{"formula": "BiInSeTe2", "case": "sheet", "xc": "HSE", "remark": "doubtful", "E_vac − E_CBM [eV]": 4.24}
{"formula": "Li5Co9As7", "sg": "P-6", "xc": "GGA-PBE", "lattice parameter a [Å]": 9.327, "cell length c [Å]": 3.722}
{"formula": "Mn3Fe4Co", "sg": "C2/m", "case": "+2% uniaxial strain along [100]", "xc": "GGA-PBEsol", "remark": "doubtful", "maximum distance from Fe to its first-shell neighbors [Å]": 2.430, "mean transverse normal strain [%]": -0.537}
{"formula": "Ti4Si3Ge", "sg": "P2/m", "case": "(100) plane strained biaxially by -1%", "xc": "r²SCAN", "mean density of states in a window of roughly ±0.2 eV centred on EF [states/eV per atom]": 0.509, "energy difference ΔE with respect to the unstrained lattice [meV per atom]": 2.892, "⟨σ∥⟩ (tension positive) [GPa]": -2.854}
{"formula": "InGaP2", "sg": "P3m1", "case": "under +4.5% shear between [11-20] and [1-100]", "xc": "HSE06@PBE", "calculated minimum direct band gap [eV]": 1.240, "experimental value": "unstrained InGaP2 (alloy, F-43m): band gap = 1.9 eV (295 K)"}
{"formula": "CaFe2Si4O12", "sg": "C2", "xc": "HSE03", "remark": "not the ground state", "calculated energy gap [eV]": 3.60}
{"formula": "PbZnSiSe4", "sg": "I-4", "xc": "r²SCAN", "calculated minimum direct band gap [eV]": 1.690}
{"formula": "Hf3S5Te", "case": "2D sheet", "xc": "HSE06@PBE", "calculated minimum direct band gap [eV]": 2.316}
{"formula": "AuMn2CoO4", "sg": "Pmmm", "xc": "DFT-LDA", "volume [Å³ per atom]": 10.2}
{"formula": "Au3Ge", "sg": "Fm-3m", "case": "P = 15 GPa", "xc": "r²SCAN", "volume [Å³ per atom]": 16.3}
{"formula": "Hf2NiCu", "sg": "Amm2", "case": "-0.5% biaxial strain in the (001) plane", "xc": "GGA-PBE", "volume [Å³ per atom]": 16.6}
{"formula": "Ruddlesden–Popper Li2SrNb2O7", "sg": "I4/mmm", "case": "+1% strain applied along the [001] axis", "xc": "GGA-PBE", "volume [Å³ per atom]": 12.2, "experimental value": "unstrained Li2SrNb2O7 (I4/mmm): volume = 11.76 Å³/atom (diffraction)"}
{"formula": "Nb3Si", "sg": "I-4", "case": "(001) plane strained biaxially by -2.25%", "xc": "LAK", "mean density of states in a window of roughly ±0.4 eV centred on EF [states/eV per atom]": 0.622}
{"formula": "LiCr4Ni3O12", "sg": "Im-3", "xc": "PBE+U", "lattice parameter a [Å]": 7.331}
{"formula": "GeSi5", "sg": "C2/m", "case": "(100) plane strained biaxially by +3.6%", "xc": "Tersoff (force field)", "volume [Å³ per atom]": 21.4}
{"formula": "θ-Al2Cu", "sg": "I4/mcm", "xc": "EAM (force field)", "volume [Å³ per atom]": 15.8, "experimental value": "volume = 14.96 Å³/atom (diffraction)"}
{"formula": "Ca2In2O5", "sg": "Ima2", "case": "(001) plane strained biaxially by +1%", "xc": "PBE+D3", "remark": "doubtful: the differences between the cells may be largely numerical noise or rounding", "conduction-band effective mass [m0]": 0.32}
{"formula": "Pb2TiSnO6", "sg": "Pmm2", "case": "under +5.4% shear between [010] and [001]", "xc": "r²SCAN", "calculated energy gap [eV]": 2.70}
{"formula": "SrPd2As2", "sg": "P4/mmm", "xc": "DFT-LDA", "mean density of states in a window of roughly ±0.2 eV centred on EF [states/eV per atom]": 0.426}
{"formula": "Cu6Ir3Pt", "sg": "P-6m2", "case": "P = 8 GPa", "xc": "GGA-PBEsol", "mean density of states in a window of roughly ±0.2 eV centred on EF [states/eV per atom]": 0.908}
{"formula": "γ-Si3N4", "xc": "PBE+D3", "remark": "doubtful: it includes the strain energy of another functional's geometry", "structural energy difference relative to the P63/m form [meV per atom]": 113.9}
{"formula": "BaCaTi2O6", "sg": "Imm2", "xc": "GGA-PBEsol", "lowest zone-centre optic mode frequency (negative when imaginary) [cm⁻¹]": -102.4}
{"formula": "PbO", "sg": "Cmce", "xc": "rev-vdW-DF2", "E_form [eV per atom]": -1.22, "experimental value": "PbO (α, red, tetragonal, P4/nmm): formation enthalpy = -218.99 kJ/mol, or -1.1348 eV/atom (298.15 K)"}
{"formula": "As2Se3", "case": "sheet, on the lattice of Sb2Se3", "xc": "HSE06@PBE", "E_vac − E_CBM [eV]": 5.02}
{"formula": "Al4Sb3As", "sg": "P-43m", "xc": "SevenNet-0 (machine-learned potential)", "lowest zone-centre optic mode frequency (negative when imaginary) [cm⁻¹]": 74.40}
{"formula": "GeSi3O8", "sg": "Pmmm", "xc": "GGA-PBEsol", "volume [Å³ per atom]": 8.3}
{"formula": "Mg4As2O9", "sg": "P-3", "case": "P = 4 GPa", "xc": "HSE03", "calculated energy gap [eV]": 2.90}
{"formula": "Fe", "sg": "I4/mmm", "case": "(100) plane strained biaxially by -3%", "xc": "GGA-PBE", "volume [Å³ per atom]": 10.2, "experimental value": "unstrained Fe (Im-3m): volume = 11.78 Å³/atom (298 K, diffraction)"}
{"formula": "Bi3SbTe6", "case": "sheet", "xc": "GGA-PBEsol", "calculated minimum direct band gap [eV]": 1.110}
{"formula": "ZrTi2SnS8", "sg": "C2/m", "case": "+1.5% uniaxial strain along [100]", "xc": "PBE+D3(BJ)", "volume [Å³ per atom]": 20.5}
{"formula": "Bi2SeS2", "case": "2D sheet", "xc": "GGA-PBE", "E_vac − E_CBM [eV]": 3.83}
{"formula": "InGaS2", "sg": "P6_3mc", "xc": "r2SCAN+rVV10", "lowest zone-centre optic mode frequency (negative when imaginary) [cm⁻¹]": 21.56}